At the HSE06 level, 6H-B Ba3NiO9Sb2 shows a lattice constant a of 5.796 Å and a lattice constant c of 14.305 Å. As measured, it has a = 5.837, c = 14.392 Å (hexagonal elpasolite, X-ray diffraction).
At the PBE+D3 level, perovskite YTiO3 (Pnma) shows a volume of 11.4 Å³ per atom. When it is measured, the volume is 11.47 Å³/atom (127 K, diffraction).